GGA-PBEsol run on tetragonal InAgSe₂, -3% [110] uniaxial strain finished: volume = 27 Å³ per atom [lab value: unstrained InAgSe2 (I-42d): volume 27.00 Å³/atom (diffraction)]